TaC in F-43m by DFT-PBE -> density of states within about 0.2 eV of the Fermi level 0.361 states/eV per atom, mean Fermi velocity 6.927 10⁵ m/s, shear modulus (Hill average) 80.93 GPa, Young's modulus (Hill average) 216.8 GPa, elastic constant C11 324.4 GPa, elastic constant C12 175.7 GPa; vs expt.: TaC (B1, Fm-3m): shear modulus = 220 GPa (300 K); TaC (Fm-3m): Young's modulus = 537 GPa (room-temperature experiment of Brown et al. 1966)
Sc4IrCuAl2 in R-3m, rhombohedral, +1% biaxial strain in the (0001) plane, other dimensions held by DFT-PBE -> density of states within about 0.2 eV of the Fermi level 0.608 states/eV per atom, energy relative to the unstrained cell 2.530 meV/atom, mean in-plane stress, positive in tension 2.274 GPa